Calculations on Sr<sub>3</sub>Al<sub>2</sub>As<sub>4</sub> (C2/c) (under biaxial strain of -0.75% in the (100) plane) with DD-PBE0 yield a calculated E<sub>g</sub> (direct) of 1.786 eV.
Calculations on Ti3Al (I4/mmm) with r2SCAN (remark: doubtful) yield a c-axis unscreened plasma energy of 2.235 eV and an out-of-plane (c-axis) ρλ product of 27.58 10⁻¹⁶ Ω m².
With HSE06, we obtain for WRuAg<sub>2</sub> (Amm2) a mean atomic volume of 16 Å³ per atom.
With PBEsol+D3, we obtain for GaAl<sub>2</sub>N<sub>3</sub> (P3m1) (uniaxial strain ε = -3% along [0001]) a calculated VBM–CBM gap of 3.0 eV. In experiments on GaAl2N3 (alloy, P63mc), the band gap is 4.87 eV (film, optical transmittance and reflectance).
Calculations on ZrInSn2 (P4/mmm) with r2SCAN yield a mean atomic volume of 23 Å³ per atom.
With WC, we obtain for NaCl-type magnesium selenide (pressure: 1.5 GPa) a mean atomic volume of 20 Å³ per atom.
With PET-MAD-S 1.6 (machine-learned potential), we obtain for Mg<sub>2</sub>ZnO<sub>3</sub> (I4/mmm) (pressure: 4 GPa) a mean atomic volume of 9 Å³ per atom.
Calculations on ordered Ga<sub>0.8</sub>Al<sub>0.2</sub>Sb (I-4) with PBEsol yield a lowest ω<sub>opt</sub>(Γ) (< 0 if imaginary) of 66.02 cm^-1, a mean κ<sub>lat</sub> (T = 300 K) of 29.78 W/m-K, a lattice thermal conductivity perpendicular to the c axis at 300 K of 29.63 W/m-K, a κ<sub>L</sub> along the c axis at 300 K of 30.10 W/m-K and a κ<sub>l</sub>,avg (300 K, no isotope scattering) of 30.47 W/m-K.
With LDA, we obtain for Sc<sub>2</sub>PBi (P6<sub>3</sub>/mmc) (remark: doubtful: it relaxed to a cell whose proportions differ from the given one's by over 8%) a formation energy per atom of -1.2 eV per atom.
Calculations on InGa<sub>2</sub>P<sub>2</sub>As (Cm) with PBEsol yield a hole effective mass (harmonic mean over directions) of 0.135 m_e, a Hill shear modulus of 41.70 GPa, a Young's modulus E in the Hill approximation of 105.1 GPa, a Poisson's ratio ν<sub>H</sub> in the Hill approximation of 0.260 and a H<sub>V</sub> (empirical estimate) of 6.297 GPa.
Calculations on beryllia (P4<sub>2</sub>/mnm) with PBEsol (remark: without LO-TO splitting) yield a top zone-centre optical mode of 967 cm^-1. In the lab, BeO (bromellite, P63mc) shows a highest zone-centre phonon of 1097 cm⁻¹ (Raman).
Calculations on BAl<sub>3</sub>PSb<sub>3</sub> (R3m) with PBEsol (remark: without LO-TO splitting) yield a top zone-centre optical mode of 560 cm^-1.
Calculations on Co2RuSi2 (I4/mmm) with PET-OMat-S (machine-learned potential) yield a C<sub>44</sub> of 22.13 GPa, a Poisson's ratio ν<sub>H</sub> in the Hill approximation of 0.422, a longitudinal sound speed in the polycrystalline material of 5.708 km/s, a transverse sound velocity v<sub>t</sub> of the polycrystalline aggregate of 2.096 km/s and a Θ<sub>D</sub> (elastic) of 306.1 K.
With PBEsol, we obtain for Sr<sub>2</sub>Zn<sub>3</sub>Ge (R-3m) an out-of-plane (c-axis) ρλ product of 9.408 10⁻¹⁶ Ω m².
With r2SCAN, we obtain for Li<sub>3</sub>MoO<sub>3</sub>F<sub>3</sub> (R3) a static dielectric constant of 10.
Calculations on Ba<sub>4</sub>Au<sub>4</sub>BiSb<sub>3</sub> (P-43m) with SevenNet-0 (machine-learned potential) yield a mean atomic volume of 34 Å³ per atom.
Calculations on LiRuBr<sub>4</sub> (I-4) with r²SCAN+rVV10 yield an electron band mass of 2.66 m_e.
With MACE-MPA-0 (machine-learned potential), we obtain for Sc<sub>2</sub>MnIr<sub>2</sub>Sn (P-3m1) a C<sub>44</sub> of 35.70 GPa, a Poisson's ratio ν<sub>H</sub> in the Hill approximation of 0.331, a longitudinal sound speed in the polycrystalline material of 4.087 km/s, a transverse sound velocity v<sub>t</sub> of the polycrystalline aggregate of 2.054 km/s and a Θ<sub>D</sub> (elastic) of 266.3 K.
With LDA, we obtain for In<sub>3</sub>N<sub>2</sub>As (I-4m2) a mean atomic volume of 19 Å³ per atom.
With r2SCAN, we obtain for Sc4Ga3N7 (Immm) (remark: without LO-TO splitting) a top zone-centre optical mode of 694 cm^-1.
Calculations on SrTl<sub>2</sub>O<sub>2</sub> (R-3m) with HLE16 yield a calculated VBM–CBM gap of 2.4 eV.
With PBEsol, we obtain for SrSnSSe (P4/mmm) a mean atomic volume of 27 Å³ per atom.
With r2SCAN, we obtain for Rb<sub>2</sub>LaBiTe<sub>4</sub> (P2/m) (in the Cs<sub>2</sub>LaBiTe<sub>4</sub> lattice) a mean nearest-neighbour distance of 3.377 angstrom and an average distance from the Rb site to its 6 nearest neighbors of 3.816 angstrom.
With AM05, we obtain for Ga3BN2P2 (P-4m2) (remark: doubtful: the gap is so narrow that the bands may be inverted) a hole effective mass (harmonic mean over directions) of 0.235 m_e.